compound; symmetry; experiment; method; result
tetragonal Zn2SnGeP4; I-4, No. 82; -; DFT-HSE06; "calculated minimum direct energy gap 2.02 eV; calculated band gap with SOC 1.85 eV"
monoclinic SrP2; P21/c, No. 14; band gap = 1.3 eV (UV-vis spectroscopy); DFT-HSE06; calculated VBM–CBM gap 1.45 eV